Formula	Space group	System	observed	Functional	Remark	Result
Al4 Cu1 Ni3	R3̄m	-	-	GGA-PBE	-	density of electronic states g(E) within roughly 0.2 eV on either side of the Fermi level 0.339 states/eV per atom
Ag1 Ta3 W4	Pm	-	-	GGA-PBE	-	shortest W–neighbor distance in the first coordination shell 2.703 Å; distance from W to its farthest first-shell neighbor 3.317 Å
BN	P63/mmc	-	BN (F-43m): volume = 5.91 Å³/atom (diffraction)	GGA-PBE	-	mean atomic volume 5.5 Å³/atom
Pb2ZrSnO6	Fm-3m	-	-	GGA-PBEsol	-	ΔH_f -2.02 eV per atom
C1 Si3	P3m1	+2.4% biaxial strain in the (0001) plane, other dimensions held	-	r2SCAN meta-GGA	-	density of electronic states g(E) within roughly 0.2 eV on either side of the Fermi level 0.087 states/eV per atom; average in-plane stress (tensile positive) 6.082 GPa
Al1 La1 O3	P3m1	-	-	GGA-PBEsol	without LO-TO splitting	highest optical phonon frequency at Γ 710 1/cm
Te4 Ti1 W1	-	freestanding sheet	-	DFT-LDA	-	density of electronic states g(E) within roughly 0.2 eV on either side of the Fermi level 0.818 states/eV per atom
ScGe2SbSe5	P3m1	-	-	PBE0	-	calculated E_g (direct) 1.638 eV
Al4 S1 Se3	P3m1	-	-	PET-OMAD-S+D3(BJ) (machine-learned potential)	-	ΔH_f -0.66 eV per atom
Hf1 Pt1 Si1	Pnma	-	-	GGA-PBEsol	-	Hill shear modulus 111.5 GPa; Young's modulus (Voigt–Reuss–Hill average) 283.5 GPa
Hf2 O8 Ta1 Ti1	P2	-	-	GGA-PBEsol	-	magnetization M 0.07 μB per atom
Al1 Ga2 O6 Sc1	R3	-0.75% biaxial strain in the (0001) plane	-	GGA-PBEsol	-	mean atomic volume 9.8 Å³/atom
Bi2 Cu1 S4	-	freestanding sheet, on the lattice of MnBi2S4	-	GGA-PBEsol	-	work function φ 5.77 eV
Fe2 O1 S1	P6̄m2	at 10 GPa	-	GGA-PBEsol	-	mean atomic volume 9.7 Å³/atom
Pb2 Pt2 Y1	I4/mmm	-	-	GGA-PBE	-	density ρ 11.83 g/cm^3; average nearest-neighbor distance 2.883 Å; lattice constant a 4.989 Å; cell length c 10.08 Å; average Pb-site bond length (5 nearest neighbors) 2.751 Å
O3 Pb1 Ti1	R3m	-	O3 Pb1 Ti1 (P4mm): volume = 12.62 Å³/atom (298 K, diffraction)	r2SCAN meta-GGA	-	mean atomic volume 12.4 Å³/atom
monoclinic ZrO2	P21/c	-	smallest direct gap = 5.3 eV (monoclinic, electron energy loss spectroscopy)	DFT-LDA	-	calculated E_g (direct) 3.502 eV
Ba1 La1 Mg4	F4̄3m	-	-	PET-MAD-S 1.6 (machine-learned potential)	without LO-TO splitting	highest optical phonon frequency at Γ 251 1/cm
ZrPtSi	P42/mmc	-	-	DFT-LDA	-	density of electronic states g(E) within roughly 0.4 eV on either side of the Fermi level 0.644 states/eV per atom
AgSn	P-6m2	-	-	GGA-PBE	-	mean atomic volume 22.8 Å³/atom
Ge3Si5	Pmm2	+3% biaxial strain in the (001) plane	-	PBE0	doubtful: the step to a band edge, which was taken from another method's bands, may not hold here	calculated energy gap 1.10 eV
Al3 N7 Sc2 Y2	R3̄m	-	-	GGA-PBE	-	lattice constant a 3.163 Å; cell length c 53.88 Å; density ρ 4.767 g/cm^3; average nearest-neighbor distance 2.203 Å; shortest Sc–neighbor distance in the first coordination shell 2.245 Å; distance from Sc to its farthest first-shell neighbor 2.250 Å
Li2 Mo1 O6 Ti1	R3̄	-	-	PBEsol0	-	calculated energy gap 3.66 eV
gamma-Ni	-	-	Debye temperature = 450 K (low-temperature value)	DFT-LDA	-	θ_D from the mean sound velocity 515.0 K
Cs2 F6 Ti1	P3̄m1	-	volume = 18.59 Å³/atom (295 K, diffraction)	GGA-PBE	-	mean atomic volume 19.9 Å³/atom
In1 Pb5 Y2	I4/mmm	-	-	r²SCAN+SOC	-	C33 66.36 GPa; C44 21.81 GPa; Poisson's ratio (Hill) 0.383; longitudinal wave velocity of the polycrystalline aggregate 2.724 km/s; v_t (polycrystal) 1.185 km/s; θ_D from the mean sound velocity 131.4 K
S2 Se2 V1 W1	P3m1	-	-	GGA-PBE	-	magnetization M 0.14 μB per atom
LiY2ZnIn2	P-6m2	-	-	GGA-PBE	-	density of electronic states g(E) within roughly 0.2 eV on either side of the Fermi level 0.885 states/eV per atom
Co1 Pt1 Si2	P2₁	+0.75% biaxial strain in the (010) plane	-	GGA-PBEsol	-	lattice constant a 4.593 Å; b-axis length 4.602 Å; cell length c 4.760 Å; density ρ 10.24 g/cm^3; average nearest-neighbor distance 2.363 Å; shortest Si–neighbor distance in the first coordination shell 2.322 Å
Li6AsO5Cl	F-43m	+2.25% biaxial strain in the (001) plane, other dimensions held	-	HSE06@PBE	-	calculated E_g (direct) 5.481 eV
fluorite-type NiSi₂	-	+2% biaxial strain in the (001) plane, other dimensions held	-	GGA-PBE	-	density of electronic states g(E) within roughly 0.2 eV on either side of the Fermi level 0.304 states/eV per atom; average Fermi velocity 6.939 10⁵ m/s
Ca1 Fe1 O6 Si2	C2/c	-1% biaxial strain in the (100) plane	-	GGA-PBEsol	-	distance from O to its farthest first-shell neighbor 1.690 Å; perpendicular strain ε_⊥ along the (100) normal 0.740 %